rhombohedral Ta4NbC5 (space group R-3m), -1.5% biaxial strain in the (0001) plane by GGA-PBE → volume per atom 11 Å^3/atom
orthorhombic Fe2Pt3PdNi2 (space group Pmm2) by PET-OMat-S (machine-learned potential) → volume per atom 14 Å^3/atom
siderite (FeCO3), +3% uniaxial strain along [1-100] by PET-OMat-S (machine-learned potential) → volume per atom 10 Å^3/atom; vs experiment: unstrained FeCO3 (R-3c): volume 9.77 Å³/atom (diffraction)
rhombohedral PtGeSTe (space group R3m) by WC → volume per atom 20 Å^3/atom